Calculations on MnGaGe (P4/nmm) with PBEsol yield a volume of 14.5 Å3/atom.
Calculations on InScAl2N4 (I-4m2) with r²SCAN yield a volume of 10.3 Å3/atom.
With MACE-MPA-0 (machine-learned potential), we obtain for BaSeP2O8 (C2/m) (biaxially strained by -1.5% in the (001) plane) a volume of 14.3 Å3/atom.
Calculations on SeO2 (P1) with r²SCAN+D3(BJ) yield a volume of 15.7 Å3/atom. In the lab, SeO2 (P42/mbc) shows a volume of 14.65 Å³/atom (173 K, diffraction).
Calculations on Ca2Nb2O7 (C2/m) with r²SCAN yield a volume of 16.1 Å3/atom. Measurements on Ca2Nb2O7 (Pna21) find a volume of 12.72 Å³/atom (diffraction).
With PET-OMAD-S (machine-learned potential), we obtain for Ag6BiPS6 (R3) a volume of 21.0 Å3/atom.
With PBEsol, we obtain for PbSrTi2O6 (P4/mmm) (under 6 GPa) a volume of 11.6 Å3/atom.
Calculations on C14H14I6Sn (Cc) (under 3 GPa) with HSE06 yield a volume of 14.3 Å3/atom. Measurements on C14H14I6Sn (Cc) at ambient pressure find a volume of 16.88 Å³/atom (300 K, diffraction).
Calculations on TaPt3Se8 (C2/m) (under 6 GPa) with r²SCAN+rVV10 yield a volume of 19.7 Å3/atom.
With rev-vdW-DF2, we obtain for ZrMo2SnSe8 (P2/m) (at 2 GPa) a volume of 21.8 Å3/atom.
With EAM (force field), we obtain for MgZr2Pt9 (P4/mmm) a volume of 16.9 Å3/atom.
With r²SCAN, we obtain for Ge2BiSbTe5 (P1) a volume of 32.9 Å3/atom.
With r²SCAN+D3(BJ), we obtain for NbS2 (R3m) a volume of 19.1 Å3/atom.
With r²SCAN, we obtain for Sb2SO5 (Cm) (under 5 GPa) a volume of 13.4 Å3/atom.
Calculations on Cd6TiO8 (Fm-3m) (under 2 GPa) with PBEsol yield a volume of 13.2 Å3/atom.
With r²SCAN, we obtain for Tl2MnSnTe4 (I-42m) a volume of 33.3 Å3/atom. In experiments on it, the volume is 31.72 Å³/atom (175 K, diffraction).
Calculations on AlInB8P6Sb4 (Pm) (-2% uniaxial strain along [010]) with HSE06 yield a volume of 16.0 Å3/atom.
Calculations on In3Ga2NAs4 (Cm) with r²SCAN yield a volume of 23.2 Å3/atom.
Calculations on YGe2 (I4_1/amd) (biaxially strained by -2% in the (001) plane) with PET-OMat-S (machine-learned potential) yield a volume of 21.4 Å3/atom.
Calculations on TaWAs2 (Imm2) with r²SCAN+SOC yield a volume of 16.7 Å3/atom.
With r²SCAN, we obtain for RaPtCl6 (R-3m) a volume of 26.8 Å3/atom.
Calculations on BiSb3Te6 (C2/c) with MACE-MPA-0 (machine-learned potential) yield a volume of 33.0 Å3/atom.
With HISS, we obtain for cubic CaSiO3 perovskite a volume of 9.0 Å3/atom. In experiments on CaSiO3 (P-1), the volume is 13.23 Å³/atom (diffraction).
With PET-MAD-S 1.6 (machine-learned potential), we obtain for ScAgHfTe4 (Imma) a volume of 31.0 Å3/atom.
Calculations on CoNi2AuIn2 (P-4m2) with MACE-MPA-0 (machine-learned potential) (remark: not the ground state) yield a volume of 16.1 Å3/atom.
Calculations on Mg2SnSiAs4 (I-4) (-2% biaxial strain in the (100) plane) with r²SCAN yield a volume of 24.9 Å3/atom.
With r²SCAN+D3(BJ), we obtain for C12H12O4 (C2/m) (under 4.5 GPa) a volume of 7.2 Å3/atom.
With rev-vdW-DF2, we obtain for S (C2/m) (under 6 GPa) a volume of 18.6 Å3/atom. As measured, S (Fddd) at ambient pressure has a volume of 25.76 Å³/atom (298 K, diffraction).
With r²SCAN, we obtain for TiNb3CN3 (R3m) (biaxially strained by -4.5% in the (10-10) plane) a volume of 10.1 Å3/atom.
Calculations on NiAlSn (F-43m) with LDA yield a volume of 16.4 Å3/atom.
Calculations on Na4K2I5Cl (C2/m) with r²SCAN yield a volume of 35.1 Å3/atom.
Calculations on TaCo2Al5 (I4/mmm) (under 6 GPa) with PBEsol yield a volume of 13.0 Å3/atom.